[SevenNet-0 (machine-learned potential)] InPb (C2/m): ΔH_f = 0.00 eV atom⁻¹; vs observed: InPb (alloy, Fm-3m): formation enthalpy 2.594 kJ/mol (315 K, liquid tin solution calorimetry)
[r2SCAN+rVV10] K3NaO8SeTe (P3m1): ΔH_f = -1.56 eV atom⁻¹